Calculated properties

Cu2AlBSe4 in I-4, Ge_B, substituted fraction x = 1/4 by hybrid DFT (HSE06) -> calculated maximum bandgap in the neighbourhood of the Fermi energy 1.075 eV, calculated E_gap (HOMO-LUMO) 0.000 eV
ordered ZrGe1.5Si0.5N4 in Imm2, neutral V_N (next to 3 Ge), simulation box of 28 atoms by hybrid DFT (HSE06) -> calculated maximum bandgap in the neighbourhood of the Fermi energy 0.908 eV, calculated E_gap (HOMO-LUMO) 0.000 eV
Al7P2As3Sb2 in R3m by DSH -> calculated maximum bandgap in the neighbourhood of the Fermi energy 1.035 eV, calculated E_gap (HOMO-LUMO) 1.035 eV
In3GaSe4 in Cm by MS-B86bl -> calculated maximum bandgap in the neighbourhood of the Fermi energy 0.796 eV, calculated E_gap (HOMO-LUMO) 0.796 eV
PtCuPS2 in Cmc21 by B1WC (remark: doubtful) -> calculated maximum bandgap in the neighbourhood of the Fermi energy 0.843 eV, calculated E_gap (HOMO-LUMO) 0.843 eV
Sr4RuGaO8 in Cmmm by HISS (remark: not the ground state) -> calculated maximum bandgap in the neighbourhood of the Fermi energy 3.270 eV, calculated E_gap (HOMO-LUMO) 3.270 eV, largest on-site spin moment 1.884 μB
Ga3Al3As2Sb4 in Pm by hybrid DFT (HSE06) -> calculated maximum bandgap in the neighbourhood of the Fermi energy 0.935 eV, calculated E_gap (HOMO-LUMO) 0.935 eV
Ca3Sb2S4Te2 in C2/m by vdW-DF-cx -> calculated maximum bandgap in the neighbourhood of the Fermi energy 1.136 eV, calculated E_gap (HOMO-LUMO) 1.136 eV
RaB2PbO6 in R-3 by r2SCAN-L -> calculated maximum bandgap in the neighbourhood of the Fermi energy 2.228 eV, calculated E_gap (HOMO-LUMO) 2.228 eV
Sc2S3 in Fddd by rMS-RPBEl -> calculated maximum bandgap in the neighbourhood of the Fermi energy 1.421 eV, calculated E_gap (HOMO-LUMO) 1.421 eV; vs expt.: optical gap = 2.53 eV (at an unstated temperature, by diffuse reflectance, on a powder)
MgCN2 in R-3m, Ca_Mg, substituted fraction x = 1/16 by hybrid DFT (HSE06) -> calculated maximum bandgap in the neighbourhood of the Fermi energy 5.061 eV, calculated E_gap (HOMO-LUMO) 5.061 eV
ordered ZrSnS3.5Se0.5 in Pm by HSE06+D3(BJ) -> calculated maximum bandgap in the neighbourhood of the Fermi energy 0.728 eV, calculated E_gap (HOMO-LUMO) 0.728 eV